We ran hybrid DFT (HSE06) on Al2PAsO8 (space group Cmmm) (+3.6% shear strain between [001] and [100]) and found that its lowest zone-center optical phonon frequency (negative if imaginary) is 192.5 cm⁻¹.
When MgYScPt2 (space group F222) is calculated with r2SCAN+SOC, the density of states N(E) averaged over approximately E_F ± 0.4 eV is 0.597 states/eV per atom.
We ran PET-MAD-S 1.6+D3(BJ) (machine-learned potential) on Bi3ScSe3Te3 (space group R3m) and found that its lowest zone-center optical phonon frequency (negative if imaginary) is 17.49 cm⁻¹.
We ran GW (G0W0 from r2SCAN) on Ca2SnO4 (space group Pnma) and found that its theoretical smallest valence-to-conduction band gap at the same k-point is 4.606 eV. Experiment gives Ca2SnO4 (Pbam) a band gap of 5.05 eV.
When InAsO3 (space group R3m) is calculated with MACE-MPA-0 (machine-learned potential), the formation energy from the elements is -1.5 eV/atom.
We ran DFT (r2SCAN) on tetragonal BiOBr and found that its cell volume per atom is 22 A^3/atom. As measured, BiOBr (P4/nmm) has a volume of 20.64 Å³/atom (diffraction).
We ran rVV10 on ZrWSeTe3 (space group P3m1) (remark: without LO-TO splitting) and found that its highest optical phonon frequency at Γ is 244 cm⁻¹.
When ordered Cd0.6Zn0.4Te (space group R3m) (+3% uniaxial strain along [11-20], other dimensions held) is calculated with DFT (r2SCAN), the elastic strain energy is 5.936 meV/atom and the uniaxial stress σ (positive in tension) is 1.905 GPa.